Calculated properties

We ran r²SCAN on Ti2Mn2Rh2AlGe in P-4m2 and found that its volume is 13.2 Å³ per atom.
When tetragonal KBe4As3 in P4/mmm, no. 123 is calculated with AM05, the volume is 17.2 Å³ per atom.
When trigonal Hf2TaV3C4 in P-3m1, no. 164 is calculated with r²SCAN, the volume is 12.6 Å³ per atom.
We ran GGA-PBEsol on cubic Pb2ZnWO6 in Fm-3m, no. 225 and found that its volume is 12.7 Å³ per atom.
When Cu2SiSe3 in Cm (Cm order) is calculated with GGA-PBEsol, the volume is 20.6 Å³ per atom.
When monoclinic C10H2I2O2S2 in P21/c, no. 14 is calculated with r2SCAN+D4, the volume is 16.3 Å³ per atom. Experiment gives C10H2I2O2S2 (P21/c) a volume of 16.37 Å³/atom (93 K, diffraction).
When rhombohedral CuTeBiSe in R3m, no. 160 is calculated with HSE, the volume is 31.0 Å³ per atom.
We ran GGA-PBEsol on NbAs2 in C2/m (started as C2) and found that its volume is 17.7 Å³ per atom. When NbAs2 (C2/m) is measured, the volume is 18.01 Å³/atom (295 K, diffraction).
We ran r²SCAN on Sr3Ge2O7 in I4/mmm (-1.5% uniaxial strain along [110]) and found that its volume is 12.1 Å³ per atom.
When Cs4RbAuO2Te in P4/mmm is calculated with HSE, the volume is 38.5 Å³ per atom.
We ran SevenNet-l3i5 (machine-learned potential) on monoclinic CoPdAu2Sn4 in C2/m, no. 12 and found that its volume is 21.1 Å³ per atom.
We ran GGA-PBEsol on Cr5Si in Cmmm and found that its volume is 11.2 Å³ per atom.
When cubic MgZn3Te4 in P-43m, no. 215 is calculated with r2SCAN+SOC, the volume is 29.9 Å³ per atom.
We ran r²SCAN on orthorhombic Pb3MgS4 in Pmn21, no. 31 and found that its volume is 25.1 Å³ per atom.
When tetragonal GeTe in I4/mmm, no. 139 is calculated with SCAN+rVV10, the volume is 25.5 Å³ per atom. As measured, GeTe (Fm-3m) has a volume of 27.16 Å³/atom (diffraction).
We ran GGA-PBEsol on PbAg2SnS4 in I222 (remark: doubtful: it relaxed to a cell whose proportions differ from the given one's by over 8%) and found that its volume is 22.7 Å³ per atom.
We ran CHGNet 0.3.0 (machine-learned potential) on rhombohedral Eu3HgSTe3 in R3m, no. 160 and found that its volume is 31.3 Å³ per atom.
We ran r²SCAN on tetragonal AgPbTeF in P4/nmm, no. 129 and found that its volume is 22.7 Å³ per atom.
When hexagonal PtAg5 in P-62m, no. 189 is calculated with BEEF-vdW, the volume is 18.0 Å³ per atom.
When trigonal MgCd3SeTe3 in P3m1, no. 156 ((0001) in-plane biaxial strain of -3.6%) is calculated with HSE, the volume is 31.8 Å³ per atom.
When orthorhombic SrCa3Ir2Ag2N2 in Pmna, no. 53 is calculated with GGA-PBEsol, the volume is 19.5 Å³ per atom.
We ran r²SCAN on orthorhombic Be2Ag4SiGeS8 in Amm2, no. 38 and found that its volume is 19.4 Å³ per atom.
When orthorhombic RhSn2 in Cmce, no. 64 ((010) in-plane biaxial strain of -1%) is calculated with MACE-MPA-0 (machine-learned potential), the volume is 20.5 Å³ per atom. When unstrained RhSn2 (I4/mcm) is measured, the volume is 19.25 Å³/atom (diffraction).
We ran r²SCAN on orthorhombic WSi2 in Pnma, no. 62 and found that its volume is 14.1 Å³ per atom. When WSi2 (I4/mmm) is measured, the volume is 13.48 Å³/atom (diffraction).